Calculated properties

formula, space group, system, theory, remark, V/N [Å3/atom], lab value
Zr2Ru3Ni, R-3m, -, hybrid DFT (HSE06), -, 15.5, -
Ba3ZnP2O, P4/mmm, at 3 GPa, DFT (r2SCAN), -, 29.2, -
BeCdSnO4, I-4, -, DFT (r2SCAN), -, 13.4, -
MgCdZn2TeSe3, Pm, -, DFT (PBEsol), -, 26.1, -
BaSr2Cu4, Immm, -, DFT (r2SCAN), -, 26.7, -
KBiSSe, Cm, -, DFT (r2SCAN), -, 29.0, -
InS, Pnnm, -1.5% uniaxial strain along [100], DFT (PBEsol), doubtful: it relaxed to a cell whose proportions differ from the given one's by over 8%, 22.8, unstrained InS (Pnnm): volume = 23.29 Å³/atom (diffraction)
CdTeMoO6, P-421m, -, rVV10, -, 14.4, "volume = 14.07 Å³/atom (293 K, diffraction)"
HgTl2PbBr4, C2/m, -0.5% biaxial strain in the (100) plane, DFT (PBEsol), -, 32.2, -
InBi, P4/nmm, -, DFT (PBEsol), doubtful: it relaxed to a cell whose proportions differ from the given one's by over 8%, 29.3, volume = 29.88 Å³/atom (diffraction)
C28H18N2O2, P21/c, at 6 GPa, r²SCAN+D4, -, 7.5, "C28H18N2O2 (P21/c) at ambient pressure: volume = 9.75 Å³/atom (296 K, diffraction)"
Al4AsSb3, I-42m, -, DFT (PBEsol), -, 27.4, -
Cu2VTe3, P21/m, -, rev-vdW-DF2, -, 23.3, -
CaMg5GaSn, C2/c, -, r²SCAN+D3(BJ)-ATM, -, 23.9, -
SnGe3C6, I-4m2, -, DFT (PBEsol), -, 11.3, -
MgSnP2O8, C2/m, -1% biaxial strain in the (010) plane, DFT (PBEsol), -, 11.3, -
C6H4BrNO2, P1, at 2 GPa, rVV10, -, 10.4, -
SrCu2O2, I41/amd, -, DFT (r2SCAN), -, 14.7, -
Ca3P2, P63/mmc, -, PET-OMat-S+D3(BJ) (machine-learned potential), -, 29.7, -
CaMgNiGa2, P4/mmm, at 3 GPa, DFT (PBEsol), -, 18.9, -
YGeTaO6, P42nm, -, OFR2, -, 11.8, -
Mn2FeCoN4, I-4, -, SevenNet-0 (machine-learned potential), -, 9.7, -
Sr2SiO4, I4/mmm, -, MACE-MPA-0 (machine-learned potential), -, 12.4, -
Mg4Zn4Se7Te, P3m1, -, PET-OMat-S (machine-learned potential), -, 26.1, -
KRbU2O6, Fm-3m, +2% uniaxial strain along [111], DFT (PBEsol), -, 16.0, -
Ga2Al4Sb5As, Cm, -, DFT (PBEsol), -, 28.0, -
Hg2Ge2Sb3P, C2, -, DFT (PBEsol), -, 28.5, -
ScPtAuCu, Pmmm, +0.75% biaxial strain in the (001) plane, DFT (r2SCAN), -, 16.0, -
Cd2Zn3S2Te3, R3m, +2% biaxial strain in the (0001) plane, Stillinger-Weber (force field), -, 27.4, -
Au2Mo2O7, P-1, -, SevenNet-0 (machine-learned potential), -, 16.1, -
Mn3N2, I4/mmm, -, PET-OMat-S (machine-learned potential), not the ground state, 9.7, -
Y3Pd2Cd4, C2/m, -, PET-OMAD-S (machine-learned potential), -, 22.0, -